Simulation summary

| crystal | symmetry | method | cell volume per atom [Å^3/atom] | experiment |
|---|---|---|---|---|
| NdGaO3 | Pnma | r2SCANh | 11.5 | volume 11.44 Å³/atom (diffraction) |
| Co2Na3O6Sb | C2/m, No. 12 | r2SCAN+U+rVV10 | 10.9 | - |
| magnesium zinc arsenide Mg2ZnAs2 | P3m1, No. 156 | r2SCAN meta-GGA | 20.0 | - |
| C2Ho2Te | C2/m, No. 12 | HSE06 hybrid DFT | 19.3 | - |
| GdFe4Ga8 intermetallic | I4/mmm, No. 139 | r2SCAN meta-GGA | 14.9 | - |
| SiS2 | P21/c | vdW-DF-cx | 22.6 | SiS2 (I-42d): volume 21.34 Å³/atom (diffraction) |
| platinum bismuth sulfide Pt3Bi2S2 | I213, No. 199 | HSEsol | 21.0 | volume 21.25 Å³/atom (diffraction) |
| rubidium copper oxide Rb3CuO2 | P21/c, No. 14 | HSE06 hybrid DFT | 24.0 | volume 23.79 Å³/atom (diffraction) |
| titanium vanadium oxide Ti2VO4 | Fdd2, No. 43 | r2SCAN+U | 10.6 | - |
| La3SiSb | Cmmm | r2SCAN+rVV10 | 30.7 | - |
| magnesium titanium nitride Mg4TiN4 | Cmcm, No. 63 | r2SCAN meta-GGA | 12.2 | - |
| chalcopyrite-type LiN2P | - | r2SCANh | 9.2 | volume 9.31 Å³/atom (diffraction) |